Formula	Space group	Case	Theory	Volume [Å³ per atom]	experiment
Fe2Ni	C2/m	-	r²SCAN	11.6	-
zinc-blende CdS	F-43m	-0.75% uniaxial strain along [111]	GGA-PBEsol	24.8	unstrained CdS (F-43m): volume = 24.81 Å³/atom (diffraction)
β-GaSe	P6₃/mmc	ε_biax = +1% in the (101̄0) plane	PET-OMat-S+D3(BJ) (machine-learned potential)	25.0	unstrained GaSe (P63/mmc): volume = 24.24 Å³/atom (diffraction)
PdTa2S4Se2	C2/m	-	BEEF-vdW	22.4	-
tetragonal Ni₃Ti₅	P4/mmm	-	MACE-MPA-0 (machine-learned potential)	14.5	-
orthorhombic GaIn₂BAs₄	Pmm2	-	r²SCAN+rVV10	22.7	-
Ba2SrO3	Immm	-	WC	19.6	-
trigonal YLaLiC₃O₉F	P3m1	-	DFT-LDA	10.6	-
TaIrGe	F-43m	-1% biaxial strain in the (110) plane	GGA-PBEsol	17.5	-
orthorhombic TiW₂Ta₃	Cmm2	-	optB88-vdW	17.2	-
tetragonal V₂YLaO₈	I4̄m2	-	vdW-DF-cx	14.2	-
rhombohedral ordered In₀.₄Ga₀.₂Al₀.₄P	R3m	under an applied pressure of 1 GPa	GGA-PBEsol	22.0	-
tetragonal Al₃Rh₂Ti	P4/mmm	ε_biax = -0.75% in the (001) plane	MS-PBEl	14.3	-
Zn3STe2	Cmc21	-	Stillinger-Weber (force field)	25.4	-
TiTaWMo	Cmm2	-	GGA-PBEsol	16.0	-
tetragonal InTa₃	P4/mmm	under uniaxial strain of +2.4% in the [001] direction	PET-OMAD-S (machine-learned potential)	18.5	-